How well do first-principles methods describe CsTiBr3 (P63/mmc)?

### Lattice constant a
| source | value | notes |
|---|---|---|
| DFT-PBEsol | 7.691 Å | calculated |
| DFT-PBE | 7.976 Å | calculated |
| lab | 7.656 Å | diffraction |
| lab | 7.64 Å | hexagonal |

### Lattice constant c
| source | value | notes |
|---|---|---|
| DFT-PBE | 6.018 Å | calculated |
| DFT-PBEsol | 5.847 Å | calculated |
| lab | 6.16 Å | hexagonal |

### Volume
| source | value | notes |
|---|---|---|
| DFT-PBE | 33.2 Å³/atom | calculated |
| DFT-PBEsol | 29.93 Å³/atom | calculated |
| r2SCAN+rVV10 | 31.27 Å³/atom | calculated |
| SevenNet-0 (machine-learned potential) | 32.71 Å³/atom | calculated |
| MACE-MPA-0 (machine-learned potential) | 34.31 Å³/atom | calculated |
| SevenNet-l3i5 (machine-learned potential) | 32.99 Å³/atom | calculated |
| r2SCAN+U+rVV10 | 32.26 Å³/atom | calculated |
| DFT-r2SCAN | 32.81 Å³/atom | calculated |
| DFT (LDA) | 28.26 Å³/atom | calculated |
| PET-OMat-S (machine-learned potential) | 33.41 Å³/atom | calculated |
| lab | 32.27 Å³/atom | diffraction |